Computed values

Formula & Space group & expt. & Theory & Volume [A^3/atom] \\
\hline
wurtzite boron phosphide & P63mc & BP (F-43m): volume = 11.77 Å³/atom (diffraction) & MS1 & 11.7 \\